Task: estimate the r2SCAN+rVV10 result for ternary skutterudite Ge₃Ir₂S₃ [No. 148] (remark: without LO-TO splitting).
Answer: highest-frequency Γ mode without LO–TO splitting 389 cm⁻¹

Task: estimate the r2SCAN result for the (24-1) facet of mercurous tungstate (Hg₂WO₄) [No. 15].
Answer: surface energy γ 0.32 J/m^2

Task: estimate the r2SCAN result for Zr2Fe2Ni5 [C2/m].
Answer: highest magnetic moment on any atom 2.79 μ_B, magnetization 0.00 T, absolute value of the spin polarization at EF 0.00 % and min(E_non-FM) − EFM -4 meV per magnetic atom

Task: estimate the r2SCAN with the coupling to phonons result for Sc₃AlC₄ [No. 8] (spin-orbit: if heavy).
Answer: linear specific heat coefficient γel (r2SCAN, incl. any SOC correction) 3.06 mJ/(mol K²)

Task: estimate the r2SCAN result for Fe5Al4Si [P4/mmm].
Answer: mass density 5.73 g/cm3, E_hull (compound itself excluded from the hull) 29 meV atom⁻¹, E_coh 4.47 eV atom⁻¹ and total density of states (TDOS) at EF 0.39 per eV per atom

Task: estimate the r2SCAN result for Cr5SiB2 [I4/mcm].
Answer: highest magnetic moment on any atom 1.62 μ_B, magnetization 0.00 T and absolute value of the spin polarization at EF 0.00 %

Task: estimate the r2SCAN result for BaAgO2 [P4/mmm].
Answer: E_form -1.62 eV atom⁻¹

Q: What does r2SCAN give for β-PdZn [No. 123]?
A: The shear modulus of elasticity is 61 GPa and the elastic modulus is 162 GPa.

Q: What does r2SCAN give for the (131) facet of Hf₅TaC₆ [No. 12]?
A: The surface energy γ is 1.79 J/m^2.

Q: What does r2SCAN give for the (301) facet of Mn₈Rh [No. 139]?
A: The surface energy γ is 1.72 J/m^2.

Task: estimate the r2SCAN result for C15 LaRh2 [Fd-3m].
Answer: net spin moment 0.00 μ_B/atom

Q: What does r2SCAN give for the (110) facet of bismuth indate (BiInO₃) [No. 33]?
A: The surface energy γ is 0.85 J/m^2.

Q: What does r2SCAN's bands fitted to HSE06's (with spin-orbit coupling) give for Zn2Sn2AsP3 [C2]?
A: The band gap used in the calculation (HSE06 with spin-orbit coupling) is 1.37 eV.

Q: What does r2SCAN give for the (131) surface of V5C2 [C2/m]?
A: The WF is 3.70 eV.

Task: estimate the r2SCAN result for GaAlAsP [No. 9].
Answer: E_form -0.58 eV atom⁻¹

Task: estimate the HSE06 result for Mg₂CdZn₂Se₅ [No. 44].
Answer: calculated min. direct gap 2.39 eV, calculated energy gap including spin-orbit interaction 2.31 eV, mass density 4.46 g/cm3 and E_hull (compound itself excluded from the hull) 12 meV atom⁻¹

Q: What does r2SCAN give for K₆Si₁₀O₂₃ [No. 38]?
A: The shear modulus of elasticity is 25 GPa and the elastic modulus is 62 GPa.

Q: What does the Bethe-Salpeter equation for an X-ray absorption spectrum (on r2SCAN's bands) give for Hg₃BeTe₄ [No. 215]?
A: The X-ray absorption cross section at the first maximum of the beryllium K edge from the Bethe–Salpeter equation is 7.10 Mb.

Q: What does PBEsol give for La10Sn4O3 [I4/mmm]?
A: The shear modulus of elasticity is 31 GPa and the elastic modulus is 81 GPa.

Q: What does r2SCAN+D4 give for AlGeSe3 [P-31m]?
A: The total (electronic + ionic) dielectric constant is 11.5.

Task: estimate the r2SCAN result for Cd₂OTe [No. 122] (remark: without scattering by electrons).
Answer: lattice contribution to the thermal conductivity along a at 300 K (Boltzmann transport, r2SCAN functional) 2.43 W/mK, b-axis lattice thermal conductivity at 300 K from the Boltzmann transport equation with r2SCAN 2.43 W/mK, lattice contribution to the c-axis thermal conductivity at 300 K from Boltzmann transport theory at the r2SCAN level 2.34 W/mK, direction-averaged phonon thermal conductivity of the isotopically pure crystal at 300 K from the Boltzmann transport equation with r2SCAN 2.43 W/mK and r2SCAN Boltzmann-transport lattice thermal conductivity κl along the best-conducting direction at 300 K 2.43 W/mK

Q: What does r2SCAN give for AgHgAsO₄ [No. 63]?
A: The incompressibility is 85 GPa.

Task: estimate the r2SCAN+rVV10 result for Tl₂CeSe₃ [No. 11].
Answer: incompressibility 32 GPa

Q: What does r2SCAN give for TiNb5C5 [C2/m]?
A: The ρph(300 K) along the best-conducting direction (r2SCAN, SOC-corrected where applicable) is 34.01 μΩ cm.

Task: estimate the r2SCAN's bands fitted to HSE06's (with spin-orbit coupling) result for La₂OSe₂ [No. 14].
Answer: band gap used in the calculation (HSE06 with spin-orbit coupling) 2.88 eV

Q: What does r2SCAN give for BaLaCuO₂(BO₃) [No. 100]?
A: The mass density is 6.12 g/cm3, the E_hull (compound itself excluded from the hull) is -16 meV atom⁻¹ and the E_coh is 6.07 eV atom⁻¹.

Task: estimate the r2SCAN+U result for monoclinic sodium nickel oxide.
Answer: V/N 9.8 Å³/atom
As measured, it has a volume of 9.98 Å³/atom (diffraction).

Q: What does r2SCAN give for Hf₅N₂ [No. 166]?
A: The V/N is 16.5 Å³/atom.

Q: What does r2SCAN+rVV10 give for thiogallate-type cadmium thioaluminate?
A: The incompressibility is 46 GPa.
In experiments on it, the bulk modulus is 44.6 GPa (defect chalcopyrite, second-order Birch-Murnaghan fit, high-pressure X-ray diffraction).

Q: What does r2SCAN give for the (210) facet of ScHf₄TaGe₄ [No. 83]?
A: The WF is 3.84 eV.

Task: estimate the r2SCAN+rVV10 result for the (-211) facet of Pd₁₃Ge₂ [No. 2].
Answer: WF 5.04 eV

Task: estimate the r2SCAN result for Sr₂NiIr₂ [No. 71].
Answer: incompressibility 94 GPa